DFT results

crystal	space group	system	functional	remark	result	experiment
CoCu3	C2/c	(001) surface, 7.0 Å film	DFT (PBEsol)	-	magnetization M 0.39 μ_B/atom	-
orthorhombic PAsO4	Pnma	two-dimensional crystal, 1 layer	optB88-vdW	-	calculated direct band gap 4.487 eV	-
InAlP2	P1	Sn substituting for Al (site 4 of 4), 1 in 8	DFT (PBE)	-	lattice parameter a 4.098 Å; b-axis length 9.086 Å; length of lattice vector c 10.75 Å; average distance from the impurity site to the 4 nearest atoms 2.588 Å; change in average atomic volume 1.981 %	-
GaSe	-	two-dimensional crystal	HSE06@PBE	-	valence band maximum below the vacuum level 6.26 eV	-
sinoite (Si2N2O)	-	(010)-oriented surface, 5.5 Å film	DFT (PBEsol)	doubtful: it includes the strain energy of another functional's geometry	surface energy 2.18 J/m2	-
TiMoN	P3m1	-	DFT-LDA	-	mean density of states in a window of roughly ±0.4 eV centred on EF 0.464 states/eV per atom	-
rhombohedral Si2CGe	R3m	aluminum replacing silicon (3-fold site), under +0.5% of biaxial strain in the (0001) plane (on the ordered crystal's own axes), 3.85% Al	DFT (PBE)	-	mean density of states in a window of roughly ±0.4 eV centred on EF 0.192 states/eV per atom	-
α-quartz SiO2	P3_221	(0001)-oriented surface, 9.1 Å film	DFT (r2SCAN)	-	E_vac − E_CBM 4.29 eV	SiO2 (amorphous): electron affinity = 0.9 eV (298 K)
orthorhombic Sb2Se3	Pnma	two-dimensional crystal, 1 layer	HSE06@PBE	-	valence band maximum below the vacuum level 5.48 eV	Sb2Se3 (orthorhombic, Pbnm setting, Pnma): ionisation energy = 5.13 eV ((100) face, XPS valence band edge and secondary electron cut-off)
wurtzite AlN	P63mc	C substituting for N, 1 in 18	DFT (PBE)	-	calculated widest gap in the density of states around EF 3.200 eV; calculated HOMO-LUMO gap 0.233 eV	undoped AlN (2H, P63mc): band gap = 6.2 eV (direct)
monoclinic Ga4AlAs5	Cm	-	PET-OMat-S (machine-learned potential)	-	formation energy from the elements -0.36 eV/atom	-
PbSnTe2	-	(110) film, about 10 Å thick ({100} on the underlying cubic axes), with Pt for the outermost Sn	DFT-LDA	doubtful	mean density of states in a window of roughly ±0.2 eV centred on EF 0.685 states/eV per atom	-
cubic TiW3	Fm-3m	-	DFT (PBE)	doubtful: it includes the strain energy of another functional's geometry	formation energy from the elements -0.05 eV/atom	-
CuCr2S4	I41/amd	neutral O interstitial, 28-atom cell	DFT (PBEsol)	-	mean density of states in a window of roughly ±0.4 eV centred on EF 0.381 states/eV per atom; spin polarization near the Fermi level 71.22 %; net spin magnetization integrated over the cell 19.99 μB; max. atomic spin moment ms 2.430 μB	-
rhombohedral Cd2Al3CrS8	R-3m	neutral nitrogen interstitial, 28-atom cell	r2SCAN+rVV10	-	net spin magnetization integrated over the cell 5 μB; max. atomic spin moment ms 2.708 μB	-
MgZn2-type YRe2	-	(10-10)-oriented surface, 4.7 Å film	DFT (PBE)	-	mean density of states in a window of roughly ±0.2 eV centred on EF 0.944 states/eV per atom	-
trigonal GaAl2As3	P3m1	(11-20)-oriented surface, 10.0 Å film	DFT (PBEsol)	-	surface energy 0.77 J/m2	-
trigonal NbWS3Se	P3m1	neutral sulfur monovacancy (site 1 of 3), 24-atom cell, from the pure elements	DFT-LDA	doubtful: it includes the strain energy of another functional's geometry	formation enthalpy 3.93 eV	-
CaMnBi2	P4/nmm	(100) surface, 9.1 Å film	DFT (PBE)	not the ground state	average distance from each atom to its closest neighbor 2.900 Å; film thickness measured between the outermost atomic centers 7.250 Å; min. internuclear distance 2.670 Å	-
hexagonal MoRu	P-6m2	-	DFT (PBEsol)	-	lattice parameter a 2.738 Å; length of lattice vector c 4.398 Å; mass density 11.46 g/cm^3; average distance from each atom to its closest neighbor 2.708 Å; min. internuclear distance 2.708 Å	-
MgO	-	lithium replacing magnesium, 1 in 16	DFT (r2SCAN)	-	lattice parameter a 4.192 Å; average distance from the impurity site to the 6 nearest atoms 2.142 Å; change in average atomic volume -0.198 %	-
rhombohedral Mg5Au	R32	-	DFT (r2SCAN)	-	mean density of states in a window of roughly ±0.2 eV centred on EF 0.279 states/eV per atom	-
rhombohedral Al2AsSb	R3m	(11-20)-oriented surface, 4.2 Å film	DFT (PBEsol)	-	valence band maximum below the vacuum level 5.40 eV	-
orthorhombic TiNbGe4	F222	(110)-oriented surface, 4.3 Å film	DFT (PBE)	doubtful: it includes the strain energy of another functional's geometry	surface energy 1.23 J/m2	-